Simulation summary

At the HSE06 hybrid DFT level, a Ge_Zn center (site 2 of 8) in zinc sulphide (ZnS) (P3m1) (12.5% Ge doping) (remark: doubtful: the cells may differ in a second way, such as a distortion that only some of them made, so their differences needn't come from the stated change) shows a computed widest gap in the density of states around EF of 2.224 eV and a computed energy gap between occupied and unoccupied states of 2.224 eV. When undoped ZnS (phase not stated) is measured, the band gap is 3.6 eV (300 K). At the r2SCAN meta-GGA level, In2AgCuSb2S8 (Imm2) shows an E_f of -0.4 eV/atom. At the rVV10 level, a sheet of Hf3S4Se2 (P31m) (4 layers) shows a valence band maximum below the vacuum level of 6.1 eV. According to HSE06 hybrid DFT, UAsS (P4/nmm) has a mean density of states in a window of roughly ±0.2 eV centred on EF of 0.319 states/eV per atom, a spin polarization ratio near the Fermi energy of 49.44 % and a largest local magnetic moment (spin contribution) of 2.285 μ_B. In the lab, it shows an ordered moment of 1.24 μB (for U, 4 K, neutron powder diffraction). At the HSE06 hybrid DFT level, the (001) facet of BeRbF3 (P212121) (6.3 Å thick layer) shows a computed Eg^dir of 8.221 eV. According to PET-OMAD-S (machine-learned potential), a Vac_Al× center in Al2V5C3 (R-3m) (40-site supercell, all Δμ = 0 relative to the elemental phases) has an E_form of 2.7 eV. At the r2SCAN+rVV10 level, the (010) surface of BaCF (C2/m) (10.8 Å film) shows a conduction band minimum below the vacuum level of 1.0 eV. According to DFT (PBEsol), a neutral Y vacancy in Y2Ni3Cu (P63/mmc) (36-atom cell) has a mean density of states in a window of roughly ±0.4 eV centred on EF of 0.626 states/eV per atom. At the r2SCAN meta-GGA level, In2AsSb (P4/nmm) (remark: doubtful) shows a mean density of states in a window of roughly ±0.2 eV centred on EF of 0.321 states/eV per atom. At the HSE12s level, CrLiKO4 (I-4) shows a computed energy band gap of 4.8 eV. According to r2SCAN-L, an atomically thin sheet of silicon monotelluride (SiTe) (R-3m) (2 monolayers) has a mean density of states in a window of roughly ±0.2 eV centred on EF of 0.132 states/eV per atom. At the PET-OMat-S (machine-learned potential) level, Zn3SiGe2C3S3 (P31m) shows a Hill shear modulus of 71.95 GPa, an E_Hill of 177.2 GPa, a highest Γ-point phonon frequency of the simulation cell of 673.9 cm^-1, a mixing enthalpy with respect to P3m1 ZnGeCS and P3m1 ZnSiCS of -2.888 meV per atom, a ν_VRH of 0.231 and an aggregate compressional wave velocity VP of 6.697 km/s.